Task: estimate the PBE+D3(BJ) result for AlB<sub>3</sub>N<sub>4</sub> (Imm2).
Answer: mean atomic volume 10 Å³/atom

Task: estimate the PET-MAD-S 1.6 (machine-learned potential) result for TlPbI3 (Cmcm).
Answer: mean atomic volume 42 Å³/atom
Experiment gives it a volume of 40.81 Å³/atom (diffraction).

Q: What does MACE-MPA-0 (machine-learned potential) give for Pd<sub>2</sub>AgCo<sub>2</sub>Si<sub>5</sub> (P4mm) (remark: doubtful: it relaxed to a cell whose proportions differ from the given one's by over 8%)?
A: The mean atomic volume is 13 Å³/atom.

Task: estimate the SevenNet-l3i5 (machine-learned potential) result for MoTiN (P3m1).
Answer: mean atomic volume 12 Å³/atom

Task: estimate the PBEsol result for B<sub>2</sub>PN (P-4m2).
Answer: mean atomic volume 9 Å³/atom

Task: estimate the LDA result for GaSc<sub>3</sub>O<sub>6</sub> (R32) (38% unlike-species pairs, R32 ordering).
Answer: mean atomic volume 11 Å³/atom

Task: estimate the PBEsol result for Zn2InAl3O8 (R-3m).
Answer: mean atomic volume 10 Å³/atom

Q: What does SevenNet-0 (machine-learned potential) give for sodium lanthanum titanate (NaLaTi<sub>2</sub>O<sub>6</sub>) (I-42m) ((001) in-plane biaxial strain of +1.2%)?
A: The mean atomic volume is 12 Å³/atom.

Q: What does PBE give for ordered In<sub>0.5</sub>Ga<sub>0.5</sub>Te (I222)?
A: The mean atomic volume is 31 Å³/atom.

Q: What does r2SCAN give for LaCuOTe (P4/nmm)?
A: The mean atomic volume is 20 Å³/atom.

Q: What does SevenNet-l3i5+D3(BJ) (machine-learned potential) give for LuSi2NbO8 (I-4m2) (+3% biaxial strain in the (001) plane)?
A: The mean atomic volume is 11 Å³/atom.

Q: What does PBE+U give for TlS2VO8 (P-1)?
A: The mean atomic volume is 15 Å³/atom.